EV93 gives a neutral Sn-on-Nb antisite (14-fold site) in Nb4Sn3 [I4/mmm] (35-atom cell) a density of states within about 0.4 eV of the Fermi energy of 0.542 states/eV per atom.
HSEsol predicts that triclinic Sn5TeSe5 [P-1] has a density of states within about 0.4 eV of the Fermi energy of 0.363 states/eV per atom.
PBEsol predicts that the (010) surface of monoclinic Au4AgSn intermetallic [C2/m] (13.2 Å thick film) (remark: doubtful) has a density of states within about 0.2 eV of the Fermi energy of 0.246 states/eV per atom.
PBEsol predicts that rhombohedral Ba2Pd6GaAl intermetallic [R-3] has an average volume per atom of 20.8 Å³/atom.
HSE06 gives monoclinic Ba2Au6Tl3In3 intermetallic [Pm] a density of states within about 0.4 eV of the Fermi energy of 0.323 states/eV per atom and an alloy formation enthalpy from the Pmmn parent compounds BaAu3In3 and BaAu3Tl3 of 0.924 meV atom⁻¹.
r²SCAN gives the (010) surface of orthorhombic copper germanium sulfide (Cu2GeS3) [Imm2] (11.0 Å thick film) an E_vac − E_CBM of 4.68 eV.
HSE06 predicts that the (110) surface of tetragonal Ru2Ni2Cu intermetallic [I4/mmm] (7.4 Å thick film) has a WF of 4.73 eV.
PBEsol gives monoclinic silver permanganate (AgMnO4) [P21/c] a calculated electronic band gap of 0.62 eV.
BLYP predicts that neutral P_i in rhombohedral Ga4InP2Sb3 [R3m] (30-atom simulation cell, with respect to the elemental phases) (remark: doubtful: it includes the strain energy of another functional's geometry) has a ΔE_f of 3.60 eV.
EV93 predicts that clinopyroxene manganese metagermanate (remark: not the ground state) has a maximum atom-resolved spin moment of 4.531 Bohr magnetons. When it is measured, the ordered moment is 4.29 μB (for Mn, 4 K, neutron powder diffraction).
AM05 gives neutral V_O (site 7 of 8) in monoclinic Ga2Cd3GeO8 [Cm] (calculated in a cell of 28 atoms) (remark: doubtful: the result may owe much to the strain of another method's geometry) a calculated widest DOS gap near the Fermi level E_F of 0.637 eV and a calculated HOMO-LUMO energy gap ΔE_HL of 0.637 eV.
HSE06 predicts that Ru_Ag in beta-silver aluminum oxide (sublattice concentration 1/8) (remark: doubtful) has a calculated widest DOS gap near the Fermi level E_F of 0.708 eV and a net magnetic moment of the simulation cell (spin only) of 3 Bohr magnetons. In experiments on undoped AgAlO2 (Pna21), the band gap is 2.95 eV (powder).
LDA gives Mg_Ni (site 1 of 2) in rhombohedral SrNi4O8 (strontium nickel oxide) [R-3m] (Mg doping level: 6.25%) a density of states within about 0.4 eV of the Fermi energy of 0.631 states/eV per atom, a spin polarization ratio near the Fermi energy of 30.55 %, a net magnetic moment of the simulation cell (spin only) of 5.176 Bohr magnetons and a maximum atom-resolved spin moment of 0.773 Bohr magnetons.
HISS gives S substituting for O in ilmenite-type MgGeO3 [R-3] (16.7% S) a calculated widest DOS gap near the Fermi level E_F of 5.556 eV and a calculated HOMO-LUMO energy gap ΔE_HL of 5.556 eV. When undoped MgGeO3 (Pbca) is measured, the optical gap is 5.68 eV (polycrystal, 295 K, diffuse reflectance).
r²SCAN gives the (11-20) surface of trigonal BaLa2Co intermetallic [P-3m1] (8.1 Å thick film) a density of states within about 0.2 eV of the Fermi energy of 1.160 states/eV per atom.
r²SCAN predicts that tetragonal BaMgGaSn2 intermetallic [I-4m2] has an enthalpy of formation of -0.46 eV atom⁻¹.
HISS predicts that the (111) surface of L12 Pd3Mn (4.4 Å thick film) has a calculated electronic band gap of 0.00 eV.
r2SCAN+SOC gives Ge_Sn in trigonal Y3RhPd2Sn3 intermetallic [P31m] (sublattice concentration 1/9) a density of states within about 0.4 eV of the Fermi energy of 0.343 states/eV per atom.
PBEsol predicts that the (100) surface of CaZn3Al [I4mm] (8.3 Å film) has a WF of 3.76 eV.
SevenNet-l3i5 (machine-learned potential) predicts that C14 Laves phase Cr2Ti has an enthalpy of formation of -0.18 eV atom⁻¹.
WC predicts that the (001) surface of OsAl2 [I4/mmm] (4.1 Å film) (remark: doubtful: it includes the strain energy of another functional's geometry) has a γ_surf of 2.06 J m⁻².
PET-OMAD-S (machine-learned potential) predicts that Pd3Cu [Pm-3m] has a bulk elastic modulus of 180 GPa.
PET-MAD-S 1.6 (machine-learned potential) predicts that tetragonal WRh2 intermetallic [I41/amd] has a single-crystal elastic constant C44 of 171.6 GPa, a Poisson's ratio from the Hill-averaged bulk and shear moduli of 0.282, a longitudinal acoustic velocity (polycrystalline average) of 5.385 km s⁻¹, a transverse wave speed c_T in a polycrystalline solid of 2.967 km s⁻¹ and a θ_D from elastic constants of 405.8 K.
optB88-vdW gives triclinic AuCuNi3Sn2 intermetallic [P1] a density of states within about 0.4 eV of the Fermi energy of 0.665 states/eV per atom.
r²SCAN predicts that Zr substituting for Fe (4-fold site) in magnetite (Fe3O4) [Fd-3m] (1 in 12) has an a of 8.502 angstrom, an average distance from the dopant site to its 4 nearest neighbors of 1.980 angstrom and a relative variation of the volume per atom of 1.835 %.
PBEsol predicts that a neutral Ga vacancy (site 6 of 6) in InGa3Sb4 [R3m] (48-atom cell) has an average displacement of first-nearest-neighbor atoms away from the defect site of -0.477 angstrom and a max. displacement of host atoms of 1.821 angstrom.
PET-OMat-S (machine-learned potential) gives tetragonal Ti2Co3Ni4Al5 intermetallic [P4mm] an enthalpy of formation of -0.56 eV atom⁻¹.
HSEsol predicts that the (10-10) surface of hexagonal Hf3Pt2NiAl3 intermetallic [P-62m] (18.3 Å thick film) (remark: doubtful: it includes the strain energy of another functional's geometry) has a γ_surf of 2.42 J m⁻².
HSE06 gives the (001) surface of triclinic Sc2GeTe4 [P-1] (19.2 Å thick film) a calculated electronic band gap of 0.73 eV.
PBEsol gives Ni_Co in orthorhombic Ca2CoCuN2 (calcium cobalt copper nitride) [Pmmm] (sublattice concentration 1/4) a substitution energy E_sub of -0.28 eV.
PBEsol gives a neutral Sc vacancy (site 2 of 2) in Sc3PdAg3O8 [C2/m] (30-atom cell) (remark: doubtful: the cell isn't fully relaxed) a net magnetic moment of the simulation cell (spin only) of 1.411 Bohr magnetons and a maximum atom-resolved spin moment of 0.471 Bohr magnetons.
r2SCAN+D3(BJ) gives neutral In_Sb (site 1 of 5) in monoclinic AlIn6As2Sb5 [Cm] (calculated in a cell of 42 atoms) (remark: doubtful: the moment doesn't fit the electron count, so bands are partly filled on this k-mesh) a net magnetic moment of the simulation cell (spin only) of 0.756 Bohr magnetons and a maximum atom-resolved spin moment of 0.084 Bohr magnetons.